DFT results

Crystal  Symmetry  System  Functional  Remark  Result  expt.
diarsenic triselenide  C2/m  uniaxial strain ε = -1.5% along [010]  PBEsol+D3(BJ)  -  volume 22 Å³/atom  unstrained As2Se3 (C2/m): volume = 23.13 Å³/atom (diffraction)
Si7C  P-4m2  under biaxial strain of -0.8% in the (110) plane  HSE06  -  volume 17 Å³/atom  -
NbHfZrN3  P3m1  -  HSE06  without LO-TO splitting  top optical phonon 555 cm-1  -
Zn4CdMgO6  P3m1  -  TASK  -  mean electron mass 0.35 m_e  -
wurtzite MgTe  P63mc  at 4 GPa  GLLB-SC  -  calculated band gap 5.0 eV  MgTe (β, wurtzite, P63mc) at ambient pressure: band gap = 3.49 eV (direct)
ZnPbSSe  P63mc  at a pressure of 1 GPa  r2SCAN+rVV10  -  calculated band gap 0.8 eV  -
Pd3LiNaO4  Imm2  -  PBEsol  -  volume 12 Å³/atom  -
Ru4ZrMg  F-43m  -  optB88-vdW  -  volume 16 Å³/atom  -
SnCs2Cl4Br2  I4/mmm  -  LDA  -  mean electron mass 0.38 m_e  -
Ga2ScLa  P4/mmm  uniaxial strain ε = +1% along [001]  PBEsol  without LO-TO splitting  top optical phonon 200 cm-1  -
Cu5Ag  P4/mmm  uniaxial strain ε = -0.75% along [110]  r2SCAN  -  lowest optical phonon at the zone centre (negative if imaginary) 77.92 cm⁻¹  -
AlGa4N2As3  R3m  -  PET-MAD-S 1.6 (machine-learned potential)  -  bulk modulus 90 GPa  -
HfIn3N4  Pm-3m  -  LDA  -  volume 12 Å³/atom  -
BiPdBaO6  P312  -  r2SCAN  -  density 6.220 g/cm³; mean distance to the nearest neighbour 2.068 Å; lattice constant a 5.402 Å; lattice constant c 5.797 Å; mean distance from the Bi site to its 6 nearest neighbours 2.116 Å  -
Sr2ScNbO6  Fm-3m  on the lattice of Ba2ScNbO6  HSE06+BSE  -  binding energy of the lowest direct exciton 0.541 eV; refractive index at 589 nm with excitons 2.285  -
ordered BaS0.5Te0.5  P4/mmm  -  PBEsol  -  volume 37 Å³/atom  -
MoW3S5Se3  P3m1  uniaxial ε_[11-20] = +1.6%, ε⊥ = 0  r2SCAN+D3(BJ)  -  calculated band gap 0.6 eV  -
Nb3B4  Immm  -2.4% biaxial strain in the (100) plane  optB88-vdW  -  calculated band gap 0.0 eV  unstrained Nb3B4 (Immm): band gap = 0 eV (metallic, no gap)
CdMg2BeTe4  P-42m  -  TASK  -  hole mass (harmonic mean over directions) 0.503 m_e  -
Bi2Ni2LaMg  P-3m1  -  HSE06  -  calculated band gap 0.0 eV  -
Th2As2Se  P-3m1  -  SevenNet-0 (machine-learned potential)  -  lowest optical phonon at the zone centre (negative if imaginary) 60.69 cm⁻¹  -
CoV2  Fmmm  -  PET-OMat-S (machine-learned potential)  doubtful: it relaxed to a cell whose proportions differ from the given one's by over 8%; without LO-TO splitting  top optical phonon 260 cm-1  -
ordered Ba0.25Ca0.75Te  P4/mmm  -  HSE06  -  density 4.474 g/cm³; mean distance to the nearest neighbour 3.189 Å; lattice constant a 4.669 Å; lattice constant c 13.07 Å; mean distance from the Te site to its 6 nearest neighbours 3.291 Å  -
SrZn2SnSi  I4mm  -  HSE06  doubtful: it includes the strain energy of another functional's geometry  energy of formation -0.3 eV/atom  -
hafnium(IV) sulfide  Fd-3m  -  r2SCAN+D3(BJ)  -  calculated band gap 0.9 eV  HfS2 (P-3m1): band gap = 1.96 eV (indirect)
Zn2Ge2P2SbAs  P1  +2.4% biaxial strain in the (001) plane  PBEsol  -  lowest optical phonon at the zone centre (negative if imaginary) 69.28 cm⁻¹  -
CsScS2  P63/mmc  -  PET-MAD-S 1.6 (machine-learned potential)  -  elastic constant C44 23.98 GPa; Poisson's ratio (Hill average) 0.262; longitudinal speed of sound in a polycrystal 4.743 km/s; transverse speed of sound in a polycrystal 2.695 km/s; elastic Debye temperature 301.4 K  -
HfIrAu2  P4/mmm  -  PBEsol  -  density of states within about 0.2 eV of the Fermi level 0.671 states/eV per atom; mean Fermi velocity 3.436 10⁵ m/s; shear modulus (Hill average) 64.55 GPa; Young's modulus (Hill average) 176.1 GPa; elastic constant C11 298.5 GPa; elastic constant C12 177.4 GPa  -
La3In2  Immm  -  LAK  -  calculated band gap 0.0 eV  -
RuAl2  I4/mmm  -2.25% uniaxial strain along [110], other dimensions held  MACE-MPA-0 (machine-learned potential)  -  lowest optical phonon at the zone centre (negative if imaginary) 238.9 cm⁻¹  -
CoFeSi2  C2/m  -  LDA  -  density of states within about 0.4 eV of the Fermi level 0.659 states/eV per atom; spin polarisation near the Fermi level 19.27 %; largest spin moment on one atom 0.459 μB  -
Ir3Ru  Pmmm  -  vdW-DF3-opt2  -  density of states within about 0.2 eV of the Fermi level 0.964 states/eV per atom; mean Fermi velocity 5.331 10⁵ m/s; energy relative to the I4/mmm structure 6.28 meV/atom  -